Calculated properties

* ScAlCO (R-3m, no. 166): DFT (r2SCAN) atomic volume 11.6 A^3/atom; vs measured: volume 11.55 Å³/atom (293 K, diffraction)